[CHGNet 0.3.0 (machine-learned potential)] AlIn₄PAs₄ (#44): lowest zone-center optical phonon frequency (negative if imaginary) = 15.16 cm^-1
[HSE] CuAg₂Co (#123): lowest zone-center optical phonon frequency (negative if imaginary) = 77.75 cm^-1
[BLYP+D3(BJ)] NbCsNa₂O₄ (#121), -1% biaxial strain in the (001) plane: lowest zone-center optical phonon frequency (negative if imaginary) = 93.20 cm^-1, average ε∞ = 2.978, directionally averaged long-wavelength refractive index = 1.726, refractive index difference ne − no = 0.013
[GGA-PBEsol] ZnPdLaCa (#38): lowest zone-center optical phonon frequency (negative if imaginary) = 76.39 cm^-1, λ = 0.641, electron MFP at 300 K = 4.183 nm
[GGA-PBEsol] Al2PSb (R3m), +0.75% uniaxial strain along [0001]: lowest zone-center optical phonon frequency (negative if imaginary) = 42.07 cm^-1
[optPBE-vdW] B₂Cl₃I₃ (#174), at 1 GPa: lowest zone-center optical phonon frequency (negative if imaginary) = 37.95 cm^-1
[PET-OMAD-S (machine-learned potential)] In₃Na₃SeS₅ (#157), at 1 GPa: lowest zone-center optical phonon frequency (negative if imaginary) = 81.04 cm^-1
[r2SCAN+rVV10] tetradymite (Bi₂Te₂S) (#166), -2% uniaxial strain along [11-20]: lowest zone-center optical phonon frequency (negative if imaginary) = 35.98 cm^-1
[GGA-PBEsol] Mg3TiPd4 (P4/mmm): lowest zone-center optical phonon frequency (negative if imaginary) = 67.23 cm^-1
[rev-vdW-DF2] trigonal selenium (#152), +4.5% biaxial strain in the (0001) plane: lowest zone-center optical phonon frequency (negative if imaginary) = 110.3 cm^-1, κph ∥ c at 300 K = 3.410 W m-1 K-1 [measured: unstrained Se (P3121): thermal conductivity 4.5 W/(m K) (along c, 300 K)]
[r²SCAN] B₇P₂Bi₃Sb₂ (#160), at 2.5 GPa: lowest zone-center optical phonon frequency (negative if imaginary) = 42.64 cm^-1
[PET-OMat-S (machine-learned potential)] Ge₄Si₃C (#6): lowest zone-center optical phonon frequency (negative if imaginary) = 41.20 cm^-1
[GGA-PBEsol] Zr₂CaSeO₈ (#65), on the lattice of CaZr2TeO8: lowest zone-center optical phonon frequency (negative if imaginary) = 81.47 cm^-1
[GGA-PBEsol] Pd₅FeV₂ (#139): lowest zone-center optical phonon frequency (negative if imaginary) = 105.4 cm^-1
[HSE] β-magnesium silicide, +2.4% uniaxial strain along [001], other dimensions held: lowest zone-center optical phonon frequency (negative if imaginary) = 241.7 cm^-1
[r²SCAN] lanthanum scandate (#194): lowest zone-center optical phonon frequency (negative if imaginary) = 78.83 cm^-1, average ε∞ = 4.113, directionally averaged long-wavelength refractive index = 2.028, refractive index difference ne − no = 0.036 [measured: LaScO3 (Pnma): refractive index 2.11 (film, ellipsometry at 400 nm)]
[GGA-PBEsol] Zn₂Sr₃K (#99): lowest zone-center optical phonon frequency (negative if imaginary) = 30.02 cm^-1, 300 K lattice-scattering resistivity in the basal plane = 44.39 uOhm cm, phonon-induced electrical resistivity in the c direction at 300 K = 57.89 uOhm cm, λ = 0.386, electron MFP at 300 K = 5.126 nm
[r²SCAN] Mn₅S₄Se (#8) (remark: not the ground state): lowest zone-center optical phonon frequency (negative if imaginary) = 57.48 cm^-1
[vdW-DF2] hcp iron (#194): lowest zone-center optical phonon frequency (negative if imaginary) = 216.1 cm^-1
[r²SCAN] GaZn₂Ca₃ (#123), +1% biaxial strain in the (100) plane, other dimensions held: lowest zone-center optical phonon frequency (negative if imaginary) = 82.00 cm^-1
[GGA-PBEsol] BaAl₂SiSn (#156): lowest zone-center optical phonon frequency (negative if imaginary) = 45.68 cm^-1
[r²SCAN] orthorhombic molybdenum monoboride, +0.5% biaxial strain in the (010) plane: lowest zone-center optical phonon frequency (negative if imaginary) = 199.7 cm^-1
[GGA-PBEsol] AlSbO4 (I-4): lowest zone-center optical phonon frequency (negative if imaginary) = 121.6 cm^-1
[GGA-PBEsol] FeIn2Si (P63/mmc): lowest zone-center optical phonon frequency (negative if imaginary) = -74.32 cm^-1